{"compound": "B₃N₂P", "space_group": "#44", "system": "ε_biax = +1.2% in the (100) plane", "method": "AM05", "computed band gap [eV]": 0.3}
{"compound": "BaCu₂GeS₄", "space_group": "#152", "system": "ε_biax = -0.8% in the (0001) plane", "method": "GLLB-SC", "computed band gap [eV]": 2.4, "experimental value": "unstrained BaCu2GeS4 (P3121): band gap = 2.49 eV (UV-vis diffuse reflectance)"}
{"compound": "YRuIrGa₂", "space_group": "#119", "method": "r²SCAN", "computed band gap [eV]": 0.0}
{"compound": "GaPSe₄", "space_group": "#112", "method": "HSEsol+SOC", "computed band gap [eV]": 2.4}
{"compound": "Ba2AlVO6", "space_group": "Fm-3m", "method": "HSE06", "computed band gap [eV]": 2.7}
{"compound": "antiperovskite Rb₃OBr", "method": "HSE06@PBE", "computed band gap [eV]": 1.8}
{"compound": "bismuth selenoiodide", "space_group": "#12", "method": "rVV10", "computed band gap [eV]": 1.0, "experimental value": "BiSeI (Pnma): optical gap = 1.28 eV (optical absorption)"}
{"compound": "Cd₂Sc₃InO₈", "space_group": "#166", "method": "HSE06", "computed band gap [eV]": 4.0}